Relaxed structures from a DFT study of Se on N's site in Ta3N5 (Cmcm)

They can include metastable forms and reference structures, such as a clean host or a free molecule. Learned potentials proposed many of the starting structures, and made any amorphous part.

A periodic cell (N49SeTa30, charge +2, atomic moments summing to 0.7 μB), relaxed in r2SCAN with forces of up to 0.16 eV/Å left:
80
Lattice="0 -10.2616 0 0 0 10.2984 -9.6807 -5.1308 0" pbc="T T T"
Ta -2.171 -6.526 0.542
Ta -3.802 -11.621 0.602
Ta -7.474 -11.524 0.565
Ta -5.867 -6.47 0.595
N -7.761 -7.085 0.746
Ta 0.001 -1.377 0.657
N -5.704 -12.244 0.766
N -3.967 -7.104 0.75
N -1.919 -1.99 0.762
N -9.678 -14.818 1.137
N -3.877 -9.775 1.187
N -7.274 -9.681 1.159
N -5.827 -4.632 1.2
N -2.188 -4.633 1.194
Se -0.013 -5.852 1.64
N -7.778 -12.753 2.468
N -1.974 -7.738 2.522
Ta -7.682 -8.253 2.556
Ta -3.898 -8.308 2.584
N -9.672 -7.569 2.554
N -5.814 -7.503 2.578
Ta -5.826 -3.139 2.575
Ta -1.971 -3.122 2.591
N -3.871 -2.439 2.584
Ta -0.05 -8.386 2.662
N -7.75 -9.805 3.893
N -3.907 -9.816 3.921
N -5.815 -4.661 3.916
N -1.925 -4.685 3.905
N -9.66 -14.963 3.951
N -5.841 -12.256 4.366
N -0.012 -7.167 4.441
N -7.733 -7.132 4.395
N -3.862 -7.137 4.382
N -1.943 -2.005 4.392
Ta -7.768 -11.655 4.537
Ta -3.894 -11.668 4.523
Ta -9.67 -6.577 4.543
Ta -5.793 -6.514 4.515
Ta -1.94 -6.535 4.54
Ta -7.722 -8.91 5.73
Ta -1.95 -3.783 5.744
Ta -3.868 -8.925 5.756
Ta 0 -8.923 5.799
Ta -5.821 -3.781 5.755
N -7.747 -13.44 5.928
N -9.675 -8.327 5.894
N -5.793 -8.305 5.914
N -1.934 -8.33 5.922
N -3.882 -3.181 5.904
N -7.739 -10.762 6.351
N -3.889 -10.77 6.364
N -5.785 -5.622 6.362
N -1.95 -5.642 6.353
N -0.009 -0.53 6.373
N -9.678 -12.98 7.71
N -5.827 -12.954 7.73
Ta -7.739 -12.263 7.714
Ta -3.871 -12.298 7.7
N -7.729 -7.844 7.709
N -3.838 -7.844 7.729
Ta -9.669 -7.204 7.689
Ta -5.784 -7.151 7.691
Ta -1.925 -7.144 7.7
N -1.937 -2.741 7.707
N -7.75 -10.701 9.048
N -3.808 -10.747 9.047
N -9.672 -5.658 9.034
N -5.868 -5.593 9.045
N -1.983 -5.609 9.048
Ta -9.661 -14.122 9.542
N -5.772 -8.257 9.5
N -3.883 -3.16 9.516
N -7.793 -13.329 9.616
Ta -3.878 -8.906 9.634
Ta -7.706 -8.838 9.639
N -9.676 -8.264 9.572
N -1.868 -8.232 9.626
Ta -1.958 -3.745 9.638
Ta -5.822 -3.759 9.653

A periodic cell (N49SeTa30, charge +5), relaxed in r2SCAN with forces of up to 0.22 eV/Å left:
80
Lattice="0 -10.2616 0 0 0 10.2984 -9.6807 -5.1308 0" pbc="T T T"
Ta -7.523 -11.74 0.535
Ta -2.151 -6.624 0.54
Ta -3.778 -11.629 0.612
Ta -9.677 -6.544 0.643
Ta -5.898 -6.501 0.611
N -3.947 -7.017 0.74
N -5.733 -12.157 0.752
N -7.767 -7.191 0.751
N -1.913 -2.056 0.754
N -9.668 -14.842 1.121
N -8.118 -9.807 1.196
N -3.83 -9.767 1.179
N -1.598 -4.688 1.204
N -5.861 -4.637 1.185
Se -0.005 -5.4 1.845
N -7.805 -12.75 2.424
N -1.876 -7.631 2.411
N -5.794 -7.608 2.548
Ta -3.862 -8.307 2.592
Ta -7.712 -8.202 2.643
Ta -5.827 -3.169 2.593
Ta -1.966 -3.077 2.637
N -3.883 -2.471 2.555
N 0 -2.354 2.583
Ta -0.004 -8.442 2.665
N -7.67 -9.798 3.89
N -3.861 -9.808 3.914
N -5.804 -4.676 3.914
N -1.996 -4.67 3.895
N -0.006 -9.825 3.954
N -5.846 -12.268 4.348
N -3.835 -7.137 4.345
N -7.721 -7.118 4.386
N -0.003 -7.139 4.386
N -1.958 -1.992 4.391
Ta -7.762 -11.655 4.546
Ta -3.918 -11.661 4.528
Ta -5.759 -6.524 4.535
Ta -1.923 -6.52 4.556
Ta 0 -1.435 4.553
Ta -7.713 -8.905 5.74
Ta -1.963 -3.769 5.74
Ta -3.853 -8.929 5.758
Ta -0.001 -8.906 5.813
Ta -5.825 -3.792 5.758
N -7.747 -13.428 5.913
N -9.677 -8.311 5.873
N -5.78 -8.306 5.909
N -1.931 -8.302 5.919
N -3.894 -3.175 5.906
N -7.776 -10.757 6.344
N -1.914 -5.626 6.347
N -3.905 -10.774 6.36
N -5.782 -5.642 6.36
N -0.002 -0.51 6.372
N -9.676 -12.969 7.719
N -5.836 -12.981 7.744
Ta -3.904 -12.301 7.7
Ta -7.737 -12.247 7.695
N -7.731 -7.885 7.708
N -3.839 -7.844 7.749
Ta -9.676 -7.195 7.671
Ta -5.763 -7.165 7.699
Ta -1.924 -7.115 7.697
N -1.946 -2.757 7.709
N -3.806 -10.766 9.049
N -0.014 -0.548 9.024
N -7.624 -10.74 9.059
N -5.877 -5.63 9.051
N -2.024 -5.614 9.06
Ta -0.002 -9.025 9.527
Ta -7.75 -8.865 9.547
N 0 -3.117 9.519
N -7.811 -13.354 9.642
Ta -3.888 -8.939 9.622
N -5.803 -8.317 9.557
N -1.87 -8.242 9.645
Ta -5.798 -3.805 9.637
Ta -1.933 -3.738 9.553
N -3.877 -3.188 9.556

A periodic cell (N49SeTa30, charge +4, atomic moments summing to 0.6 μB), relaxed in r2SCAN with forces of up to 0.20 eV/Å left:
80
Lattice="0 -10.2616 0 0 0 10.2984 -9.6807 -5.1308 0" pbc="T T T"
Ta -2.068 -6.64 0.543
Ta -7.623 -11.771 0.553
Ta -3.813 -11.644 0.611
Ta -9.676 -6.543 0.629
Ta -5.865 -6.512 0.61
N -5.785 -12.175 0.749
N -7.753 -7.177 0.746
N -3.901 -7.051 0.74
N -1.923 -2.045 0.747
N -0.001 -9.752 1.149
N -8.092 -9.804 1.197
N -3.834 -9.784 1.186
N -5.852 -4.652 1.192
N -1.606 -4.683 1.197
Se -0.001 -5.31 1.942
N -1.884 -7.625 2.449
N -7.8 -12.753 2.457
N -5.793 -7.601 2.55
Ta -0.008 -8.408 2.627
Ta -3.857 -8.298 2.579
Ta -7.717 -8.185 2.637
Ta -5.83 -3.162 2.583
Ta -1.961 -3.065 2.628
N -3.883 -2.473 2.551
N 0.001 -2.328 2.582
N -7.669 -9.792 3.891
N -3.862 -9.807 3.91
N -0.001 -9.804 3.941
N -5.799 -4.675 3.912
N -2.006 -4.665 3.894
N -5.838 -12.264 4.346
N -3.844 -7.136 4.348
N -7.726 -7.11 4.385
N -0.002 -7.125 4.389
N -1.954 -1.985 4.384
Ta -3.912 -11.654 4.528
Ta -5.764 -6.521 4.533
Ta 0 -1.409 4.545
Ta -7.755 -11.651 4.55
Ta -1.929 -6.518 4.555
Ta -7.719 -8.905 5.745
Ta -1.957 -3.771 5.742
Ta -3.859 -8.925 5.755
Ta 0 -8.902 5.799
Ta -5.82 -3.791 5.755
N -7.743 -13.43 5.904
N -9.677 -8.301 5.875
N -5.786 -8.306 5.902
N -1.933 -8.304 5.91
N -3.887 -3.176 5.902
N -7.765 -10.756 6.349
N -1.918 -5.625 6.35
N -3.901 -10.773 6.359
N -5.787 -5.64 6.361
N -0.004 -0.5 6.372
N -9.676 -12.977 7.716
N -5.824 -12.98 7.732
Ta -7.736 -12.268 7.7
Ta -3.898 -12.302 7.701
N -7.735 -7.885 7.708
N -3.851 -7.85 7.735
Ta -9.673 -7.181 7.681
Ta -5.768 -7.168 7.702
Ta -1.922 -7.136 7.699
N -1.94 -2.754 7.711
N -0.001 -0.527 9.037
N -7.694 -10.761 9.062
N -3.834 -10.774 9.052
N -5.843 -5.639 9.053
N -1.981 -5.628 9.055
N -9.678 -8.266 9.508
N -5.809 -8.326 9.548
N -3.872 -3.196 9.549
N -7.778 -13.399 9.587
Ta 0 -8.985 9.572
Ta -7.756 -8.885 9.557
Ta -3.889 -8.94 9.629
N -1.899 -8.268 9.592
Ta -5.799 -3.807 9.642
Ta -1.932 -3.752 9.559

A periodic cell (N49SeTa30, charge +4, atomic moments summing to 0.7 μB), relaxed in r2SCAN with forces of up to 0.16 eV/Å left:
80
Lattice="0 -10.2616 0 0 0 10.2984 -9.6807 -5.1308 0" pbc="T T T"
Ta -9.646 -6.788 0.499
Ta -7.731 -11.652 0.611
Ta -3.897 -11.634 0.6
Ta -5.787 -6.48 0.617
Ta -1.954 -6.519 0.615
N -0.005 -7.305 0.726
N -1.976 -2 0.73
N -5.826 -12.223 0.75
N -7.721 -7.075 0.78
N -3.864 -7.105 0.755
N -7.769 -9.79 1.208
N -3.794 -9.771 1.222
N -1.914 -4.657 1.208
N -5.811 -4.63 1.223
Se -1.273 -10.159 2.258
N -7.727 -12.622 2.591
Ta -7.734 -8.261 2.581
Ta -3.908 -8.197 2.592
N -5.798 -7.565 2.577
N -1.956 -7.363 2.611
Ta -1.981 -3.158 2.582
Ta -5.794 -3.101 2.581
N -0.006 -2.487 2.557
N -3.879 -2.425 2.571
Ta -9.663 -13.111 2.711
N -0.032 -9.751 3.725
N -7.717 -9.753 3.943
N -3.869 -9.75 3.922
N -5.813 -4.623 3.926
N -1.96 -4.618 3.947
N -9.679 -12.163 4.442
N -5.789 -12.211 4.395
N -7.754 -7.078 4.358
N -3.902 -7.078 4.405
N -1.937 -1.97 4.396
Ta -3.866 -11.607 4.535
Ta -5.826 -6.467 4.536
Ta -7.671 -11.585 4.556
Ta -9.677 -6.587 4.561
Ta -2.007 -6.446 4.555
Ta -7.728 -8.863 5.782
Ta -3.899 -8.875 5.763
Ta -0.018 -8.799 5.821
Ta -5.8 -3.744 5.764
Ta -1.96 -3.714 5.798
N -7.75 -13.398 5.895
N -5.826 -8.266 5.918
N -1.948 -8.262 5.9
N -9.675 -8.194 5.901
N -3.867 -3.138 5.922
N -9.654 -5.547 6.325
N -7.723 -10.705 6.388
N -3.87 -10.72 6.368
N -5.836 -5.59 6.372
N -1.974 -5.565 6.394
N -5.79 -12.922 7.71
Ta -7.648 -12.244 7.699
Ta -3.85 -12.236 7.716
N -7.778 -7.786 7.739
N -3.902 -7.797 7.716
N -0.008 -7.834 7.673
Ta -5.831 -7.106 7.72
Ta -2.032 -7.101 7.7
Ta -9.664 -7.046 7.69
N -1.9 -2.644 7.734
N -7.742 -10.75 9.064
N -3.903 -10.732 9.072
N -5.799 -5.606 9.079
N -1.964 -5.616 9.063
N -9.667 -5.551 9.249
Ta -0.013 -8.745 9.439
N -7.737 -13.418 9.501
N -5.81 -8.291 9.536
N -1.956 -8.273 9.5
N -3.883 -3.16 9.516
N -0.001 -3.153 9.55
Ta -7.691 -8.927 9.665
Ta -3.885 -8.887 9.664
Ta -5.815 -3.763 9.678
Ta -2.002 -3.785 9.66

A periodic cell (N49SeTa30, charge +3), relaxed in r2SCAN with forces of up to 0.17 eV/Å left:
80
Lattice="0 -10.2616 0 0 0 10.2984 -9.6807 -5.1308 0" pbc="T T T"
Ta -9.665 -6.773 0.515
Ta -5.802 -6.612 0.537
Ta -7.733 -11.669 0.616
Ta -3.881 -11.646 0.633
Ta -1.93 -6.543 0.631
N -9.672 -12.459 0.736
N -5.814 -12.318 0.728
N -7.696 -7.276 0.685
N -3.863 -7.086 0.773
N -1.943 -1.96 0.767
N -7.773 -9.828 1.212
N -3.888 -9.785 1.22
N -6.403 -4.678 1.168
N -1.91 -4.674 1.218
Se -8.173 -4.932 1.937
Ta -5.829 -13.307 2.629
N -7.713 -12.418 2.614
Ta -7.739 -8.285 2.564
Ta -3.884 -8.24 2.587
N -5.813 -7.555 2.565
N -1.933 -7.529 2.595
Ta -1.955 -3.134 2.585
N -3.899 -2.463 2.562
N -0.001 -2.474 2.554
Ta -9.646 -13.203 2.712
N -3.861 -9.772 3.922
N -7.718 -9.737 3.947
N -0.165 -9.738 3.861
N -5.742 -4.625 3.891
N -1.963 -4.638 3.934
N -9.679 -12.168 4.424
N -5.793 -12.22 4.397
N -7.764 -7.08 4.381
N -3.894 -7.096 4.383
N -1.94 -1.971 4.363
Ta -3.853 -11.611 4.543
Ta -5.83 -6.491 4.506
Ta -1.995 -6.477 4.541
Ta -0.012 -1.371 4.506
Ta -7.709 -11.566 4.553
Ta -0.02 -8.86 5.744
Ta -5.805 -3.752 5.744
Ta -3.884 -8.887 5.761
Ta -7.746 -8.844 5.785
Ta -1.951 -3.743 5.77
N -7.746 -13.402 5.892
N -5.811 -8.261 5.903
N -1.946 -8.27 5.903
N -3.869 -3.15 5.922
N -0.012 -3.096 5.911
N -7.731 -10.692 6.395
N -3.87 -10.738 6.373
N -9.659 -5.576 6.356
N -5.866 -5.594 6.351
N -1.972 -5.59 6.382
N -5.798 -12.976 7.725
Ta -7.692 -12.255 7.684
Ta -3.83 -12.268 7.724
N -7.755 -7.776 7.735
N -3.886 -7.818 7.708
N -0.016 -7.837 7.688
Ta -9.674 -7.084 7.676
Ta -5.798 -7.105 7.686
Ta -2.008 -7.12 7.701
N -1.918 -2.668 7.742
N -7.699 -10.781 9.064
N -3.88 -10.762 9.078
N -5.64 -5.616 9.089
N -1.916 -5.633 9.078
N -0.04 -0.451 9.225
Ta -0.003 -8.78 9.442
N -7.754 -13.429 9.452
N -5.789 -8.287 9.521
N -1.955 -8.296 9.521
N -3.88 -3.189 9.545
N -0.001 -3.171 9.538
Ta -7.714 -8.939 9.646
Ta -5.84 -3.74 9.586
Ta -3.865 -8.927 9.675
Ta -1.988 -3.808 9.677

A periodic cell (N99SeTa60, charge +1), relaxed in r2SCAN:
160
Lattice="5.8084 -5.1308 10.2984 5.8084 -5.1308 -10.2984 13.553 5.1308 0" pbc="T T T"
Ta 15.46 -1.378 -9.673
N 13.54 -1.981 -9.539
Se 6.767 -4.785 -8.854
Ta 9.685 -3.091 -7.716
Ta 13.548 -3.124 -7.724
N 11.609 -2.435 -7.724
N 15.479 -2.437 -7.724
N 13.55 -4.653 -6.385
N 9.648 -4.643 -6.382
N 15.492 0.483 -6.364
N 5.64 -4.58 -6.325
N 21.279 -1.952 -5.951
N 9.706 -1.981 -5.882
N 13.558 -1.978 -5.913
N 17.429 -1.975 -5.925
Ta 9.665 -6.497 -5.789
Ta 11.631 -1.374 -5.759
Ta 15.489 -1.372 -5.77
Ta 7.794 -1.344 -5.751
Ta 19.343 -1.34 -5.772
Ta 5.804 -3.756 -4.469
Ta 9.682 -3.77 -4.526
Ta 13.565 -3.766 -4.538
Ta 17.436 -3.766 -4.535
Ta 15.49 1.352 -4.513
N 3.858 -3.152 -4.364
N 7.746 -3.156 -4.389
N 11.625 -3.181 -4.392
N 15.502 -3.168 -4.402
N 19.369 -3.144 -4.41
N 13.548 1.965 -4.387
N 9.683 -5.628 -3.929
N 13.571 -5.613 -3.938
N 7.8 -0.463 -3.893
N 11.63 -0.496 -3.92
N 15.486 -0.498 -3.922
N 19.403 -0.491 -3.927
N 11.621 -7.872 -2.567
Ta 9.665 -7.158 -2.587
Ta 13.582 -7.145 -2.59
N 5.819 -2.684 -2.571
N 9.688 -2.729 -2.578
N 13.562 -2.717 -2.58
N 17.441 -2.724 -2.581
N 21.308 -2.717 -2.576
Ta 11.626 -2.052 -2.586
Ta 3.87 -2.019 -2.568
Ta 7.765 -2.02 -2.574
Ta 15.502 -2.049 -2.575
Ta 19.374 -2.037 -2.574
N 11.611 2.415 -2.57
N 15.477 2.43 -2.559
Ta 13.538 3.125 -2.618
N 9.688 -5.64 -1.224
N 13.535 -5.616 -1.234
N 17.436 -5.625 -1.227
N 21.291 -5.625 -1.218
N 3.849 -0.497 -1.215
N 7.739 -0.495 -1.217
N 11.588 -0.52 -1.241
N 15.539 -0.537 -1.23
N 19.383 -0.503 -1.231
N 9.696 -8.324 -0.757
N 13.595 -8.25 -0.825
N 3.907 -3.203 -0.8
N 7.76 -3.175 -0.766
N 11.618 -3.175 -0.765
N 15.497 -3.206 -0.771
N 19.374 -3.172 -0.767
N 13.551 1.886 -0.778
N 9.66 1.954 -0.767
Ta 11.64 -8.877 -0.731
Ta 11.549 1.306 -0.65
Ta 5.837 -3.785 -0.622
Ta 9.691 -3.783 -0.616
Ta 13.557 -3.778 -0.621
Ta 17.434 -3.777 -0.619
Ta 21.306 -3.778 -0.61
Ta 15.552 1.325 -0.636
Ta 7.728 1.352 -0.617
Ta 13.505 3.448 0.491
Ta 9.689 -6.522 0.613
Ta 13.544 -6.508 0.618
Ta 17.415 -6.509 0.612
Ta 3.896 -1.393 0.616
Ta 7.752 -1.38 0.62
Ta 11.617 -1.398 0.624
Ta 15.498 -1.401 0.611
Ta 19.37 -1.388 0.613
N 5.815 -1.993 0.75
N 15.549 2.993 0.703
N 11.614 -7.197 0.774
N 15.478 -7.109 0.755
N 9.679 -1.997 0.756
N 13.556 -1.98 0.754
N 17.441 -1.997 0.758
N 21.31 -1.992 0.763
N 11.586 3.141 0.753
N 5.82 -4.665 1.22
N 9.708 -4.673 1.228
N 13.528 -4.657 1.226
N 17.427 -4.664 1.227
N 21.294 -4.659 1.237
N 15.511 0.423 1.229
N 3.954 0.477 1.217
N 7.743 0.472 1.224
N 11.578 0.462 1.204
N 13.545 2.612 2.541
N 9.658 -7.525 2.614
N 13.58 -7.397 2.628
Ta 5.806 -3.123 2.565
Ta 9.676 -3.125 2.573
Ta 13.554 -3.121 2.571
Ta 17.419 -3.131 2.572
Ta 21.281 -3.117 2.589
N 15.494 -2.455 2.575
N 3.879 -2.436 2.574
N 7.743 -2.44 2.57
N 11.615 -2.439 2.571
N 19.364 -2.438 2.58
Ta 11.603 1.981 2.589
Ta 15.496 1.979 2.55
Ta 11.577 -8.058 2.76
N 5.794 -4.659 3.917
N 17.427 -4.659 3.926
N 9.646 -4.646 3.929
N 13.578 -4.633 3.936
N 11.606 0.469 3.919
N 15.514 0.472 3.921
N 5.805 -1.976 4.379
N 9.68 -1.975 4.382
N 13.556 -1.963 4.379
N 17.424 -1.984 4.384
N 21.277 -1.973 4.407
N 11.613 -7.016 4.475
Ta 7.741 -1.37 4.52
Ta 11.619 -1.383 4.529
Ta 15.488 -1.38 4.529
Ta 19.344 -1.378 4.524
Ta 9.62 -6.467 4.584
Ta 5.808 -3.756 5.734
Ta 15.491 1.365 5.745
Ta 13.564 -3.756 5.779
Ta 17.422 -3.777 5.768
Ta 9.682 -3.739 5.772
N 3.872 -3.159 5.895
N 7.736 -3.158 5.901
N 11.625 -3.163 5.898
N 15.498 -3.152 5.906
N 9.653 -5.588 6.402
N 11.636 -0.484 6.368
N 15.482 -0.478 6.373
N 19.366 -0.48 6.378
N 9.696 -2.687 7.694
N 13.558 -2.699 7.723
Ta 11.63 -2.012 7.715
Ta 15.489 -2.011 7.718
N 19.236 -0.523 9.12
N 11.615 -3.165 9.524
Ta 9.694 -3.772 9.68

A periodic cell (N99SeTa60, charge +3), relaxed in r2SCAN with forces of up to 0.17 eV/Å left:
160
Lattice="5.8084 -5.1308 10.2984 5.8084 -5.1308 -10.2984 13.553 5.1308 0" pbc="T T T"
Ta 15.462 -1.37 -9.661
N 13.541 -1.982 -9.535
Se 6.884 -5.02 -8.126
Ta 9.695 -3.074 -7.711
Ta 13.551 -3.127 -7.722
N 11.603 -2.437 -7.723
N 15.469 -2.434 -7.722
N 5.729 -4.639 -6.576
N 13.547 -4.656 -6.376
N 9.686 -4.639 -6.382
N 15.487 0.493 -6.363
N 9.711 -1.973 -5.884
N 13.557 -1.979 -5.912
N 17.423 -1.973 -5.939
N 21.299 -1.979 -5.926
Ta 9.682 -6.494 -5.787
Ta 11.641 -1.363 -5.752
Ta 15.486 -1.372 -5.777
Ta 19.361 -1.45 -5.74
Ta 7.81 -1.327 -5.747
Ta 9.696 -3.763 -4.532
Ta 13.56 -3.765 -4.535
Ta 17.413 -3.771 -4.533
Ta 15.487 1.352 -4.517
Ta 5.82 -3.687 -4.414
N 3.864 -3.167 -4.395
N 11.628 -3.173 -4.386
N 15.496 -3.16 -4.402
N 7.759 -3.15 -4.41
N 19.359 -3.112 -4.438
N 13.551 1.99 -4.348
N 19.351 -0.455 -4.001
N 9.666 -5.619 -3.932
N 13.582 -5.616 -3.927
N 7.797 -0.457 -3.89
N 11.637 -0.487 -3.916
N 15.478 -0.492 -3.925
N 11.612 -7.837 -2.56
Ta 9.611 -7.127 -2.593
Ta 13.617 -7.12 -2.581
N 5.824 -2.732 -2.623
N 9.69 -2.712 -2.578
N 13.563 -2.713 -2.577
N 17.433 -2.709 -2.588
N 21.274 -2.681 -2.594
Ta 3.851 -2.007 -2.572
Ta 7.791 -2.007 -2.575
Ta 11.636 -2.038 -2.58
Ta 15.493 -2.032 -2.577
Ta 19.343 -1.998 -2.564
N 15.484 2.455 -2.552
Ta 13.544 3.154 -2.614
N 11.626 2.455 -2.548
N 9.663 -5.626 -1.221
N 13.55 -5.619 -1.221
N 17.435 -5.616 -1.22
N 21.277 -5.617 -1.21
N 3.903 -0.499 -1.222
N 7.744 -0.497 -1.216
N 11.602 -0.504 -1.237
N 15.519 -0.512 -1.233
N 19.37 -0.486 -1.241
Ta 11.621 -8.774 -0.83
N 9.658 -8.313 -0.771
N 13.572 -8.31 -0.762
N 3.915 -3.185 -0.799
N 7.755 -3.17 -0.774
N 11.62 -3.166 -0.765
N 15.493 -3.182 -0.764
N 19.361 -3.146 -0.779
N 9.667 1.964 -0.755
N 13.558 1.918 -0.75
Ta 5.842 -3.777 -0.596
Ta 9.693 -3.77 -0.61
Ta 13.553 -3.773 -0.615
Ta 17.424 -3.768 -0.614
Ta 21.286 -3.773 -0.607
Ta 11.55 1.316 -0.642
Ta 15.567 1.333 -0.632
Ta 7.731 1.355 -0.612
Ta 13.522 3.436 0.519
Ta 9.661 -6.522 0.604
Ta 13.566 -6.513 0.632
Ta 17.425 -6.5 0.617
Ta 3.901 -1.383 0.619
Ta 7.758 -1.378 0.625
Ta 11.619 -1.395 0.628
Ta 15.494 -1.402 0.613
Ta 19.355 -1.386 0.617
N 11.611 -7.282 0.741
N 15.547 3.07 0.721
N 15.484 -7.106 0.752
N 5.823 -1.995 0.761
N 9.682 -2 0.759
N 13.557 -1.973 0.758
N 17.435 -1.992 0.762
N 21.298 -1.973 0.765
N 11.592 3.174 0.781
N 5.816 -4.662 1.222
N 9.732 -4.679 1.23
N 13.517 -4.655 1.227
N 17.43 -4.654 1.231
N 21.283 -4.641 1.236
N 15.554 0.444 1.213
N 3.885 0.482 1.222
N 7.748 0.472 1.227
N 11.562 0.468 1.201
N 13.557 2.52 2.548
N 9.654 -7.506 2.603
N 13.581 -7.334 2.617
Ta 5.815 -3.12 2.569
Ta 9.682 -3.125 2.574
Ta 13.552 -3.116 2.577
Ta 17.417 -3.124 2.579
Ta 21.276 -3.105 2.591
N 3.891 -2.428 2.579
N 7.75 -2.439 2.58
N 11.617 -2.431 2.575
N 15.494 -2.442 2.579
N 19.361 -2.413 2.589
Ta 15.519 1.948 2.565
Ta 11.594 1.971 2.589
Ta 11.593 -7.983 2.723
N 5.8 -4.657 3.934
N 9.644 -4.645 3.933
N 13.572 -4.622 3.942
N 17.438 -4.646 3.938
N 11.587 0.466 3.928
N 15.539 0.464 3.932
N 5.811 -1.981 4.392
N 9.683 -1.984 4.392
N 13.557 -1.962 4.391
N 17.425 -1.986 4.401
N 21.267 -1.97 4.412
N 11.61 -7.037 4.475
Ta 7.751 -1.372 4.522
Ta 11.621 -1.384 4.537
Ta 15.487 -1.388 4.542
Ta 19.337 -1.379 4.539
Ta 9.603 -6.466 4.578
Ta 5.812 -3.746 5.725
Ta 17.42 -3.767 5.78
Ta 9.681 -3.737 5.772
Ta 13.559 -3.746 5.791
Ta 15.505 1.365 5.757
N 3.875 -3.162 5.917
N 7.737 -3.156 5.925
N 11.619 -3.16 5.916
N 15.5 -3.151 5.924
N 9.647 -5.594 6.397
N 11.64 -0.48 6.378
N 15.47 -0.474 6.383
N 19.35 -0.461 6.417
N 9.692 -2.679 7.721
N 13.56 -2.693 7.732
Ta 11.642 -2.007 7.729
Ta 15.491 -2 7.732
N 19.348 -0.456 9.271
N 11.617 -3.165 9.533
Ta 9.699 -3.777 9.683
